Simulation summary

tetragonal CuCoTi$_2$ in #123 (ε_[100] = -1%, uniaxial) was studied in GGA-PBEsol, where its c-axis length equals 2.966 Å, its volumetric mass density equals 6.841 g/cm3, its average nearest-neighbor distance equals 2.574 Å, its minimum distance from Ti to its nearest neighbors equals 2.574 Å, its first-shell Ti bond distance (max.) equals 2.589 Å and its mean transverse normal strain equals 0.387 %.
trigonal SnSi$_5$C$_6$ in #156 ((10$\bar{1}$0)-plane biaxial strain: -0.75%) was studied in r²SCAN, where its c-axis length equals 15.47 Å, its volumetric mass density equals 4.131 g/cm3, its average nearest-neighbor distance equals 1.887 Å, its minimum distance from Si to its nearest neighbors equals 1.829 Å, its first-shell Si bond distance (max.) equals 1.926 Å and its lattice strain Δd/d$_0$ of the (10$\bar{1}$0) planes equals 0.266 %.
Measurements on unstrained Zn5Ce (P6/mmm) find a = 5.416, c = 4.265 Å (diffraction). hexagonal Zn$_5$Ce in #191 ((11$\bar{2}$0)-plane biaxial strain: +1.2%) was studied in GGA-PBEsol, where its c-axis length equals 4.230 Å, its volumetric mass density equals 7.636 g/cm3, its average nearest-neighbor distance equals 2.672 Å, its minimum distance from Ce to its nearest neighbors equals 3.032 Å, its first-shell Ce bond distance (max.) equals 3.389 Å and its lattice strain Δd/d$_0$ of the (11$\bar{2}$0) planes equals -1.071 %.
Within GGA-PBE, tetragonal Pt$_2$PbS$_2$Te in #115 ((100)-plane biaxial strain: +0.8%) is found to have a c-axis length of 23.17 Å, a volumetric mass density of 8.594 g/cm3, an average nearest-neighbor distance of 2.484 Å, a minimum distance from Te to its nearest neighbors of 2.573 Å, a first-shell Te bond distance (max.) of 2.575 Å and a lattice strain Δd/d$_0$ of the (100) planes of -0.380 %.
Within GGA-PBE, orthorhombic Ga$_2$Ni$_2$HfSr in #44 (pressurized to 0.5 GPa) is found to have a c-axis length of 7.342 Å, a volumetric mass density of 7.632 g/cm3 and an average nearest-neighbor distance of 2.581 Å.
Within LDA, hexagonal GaIn$_3$N$_4$ in #186 ((10$\bar{1}$0)-plane biaxial strain: +1%) is found to have a c-axis length of 5.597 Å, a volumetric mass density of 6.892 g/cm3, an average nearest-neighbor distance of 2.015 Å, a minimum distance from Ga to its nearest neighbors of 1.936 Å, a first-shell Ga bond distance (max.) of 1.962 Å and a lattice strain Δd/d$_0$ of the (10$\bar{1}$0) planes of -0.849 %.
Measurements on unstrained Ga2CdTe4 (defect chalcopyrite, I-4) find a = 6.093, c = 11.81 Å (298 K) and a density of 5.77 g/cm³. defect chalcopyrite Ga$_2$CdTe$_4$ in #82 ((100)-plane biaxial strain: -2%) was studied in GGA-PBEsol, where its c-axis length equals 11.56 Å, its volumetric mass density equals 5.884 g/cm3, its average nearest-neighbor distance equals 2.647 Å, its minimum distance from Cd to its nearest neighbors equals 2.800 Å, its first-shell Cd bond distance (max.) equals 2.802 Å and its lattice strain Δd/d$_0$ of the (100) planes equals 1.981 %.
tetragonal FeSrCO$_2$ in #123 ((100)-plane biaxial strain: +2.4%) was studied in GGA-PBEsol, where its c-axis length equals 3.704 Å, its volumetric mass density equals 5.277 g/cm3, its average nearest-neighbor distance equals 2.077 Å, its minimum distance from Sr to its nearest neighbors equals 2.689 Å, its first-shell Sr bond distance (max.) equals 2.824 Å and its lattice strain Δd/d$_0$ of the (100) planes equals -2.182 %.
monoclinic Ge$_4$Se$_3$Te in #6 ((001)-plane biaxial strain: -1%) was studied in r2SCAN+rVV10 (remark: doubtful: two programs disagree under rev-vdW-DF2), where its c-axis length equals 11.21 Å, its first-shell Ge bond distance (max.) equals 2.779 Å and its lattice strain Δd/d$_0$ of the (001) planes equals 0.554 %.
Experiment gives unstrained TiO2 (rutile, P42/mnm) a = 4.595, c = 2.959 Å and a density of 4.25 g/cm³ (synthetic). rutile TiO$_2$ in #136 (ε_[100] = -1%, uniaxial) was studied in GGA-PBEsol, where its c-axis length equals 2.945 Å, its volumetric mass density equals 4.281 g/cm3, its average nearest-neighbor distance equals 1.944 Å, its minimum distance from Ti to its nearest neighbors equals 1.944 Å, its first-shell Ti bond distance (max.) equals 1.974 Å and its mean transverse normal strain equals 0.381 %.
rhombohedral Al$_3$InP$_4$ in #160 ((10$\bar{1}$0)-plane biaxial strain: -0.75%) was studied in GGA-PBE, where its c-axis length equals 38.67 Å, its volumetric mass density equals 3.025 g/cm3, its average nearest-neighbor distance equals 2.388 Å, its minimum distance from In to its nearest neighbors equals 2.494 Å, its first-shell In bond distance (max.) equals 2.558 Å and its lattice strain Δd/d$_0$ of the (10$\bar{1}$0) planes equals 0.511 %.
Within GGA-PBEsol, hexagonal MgO in #194 (remark: doubtful) is found to have a c-axis length of 7.691 Å.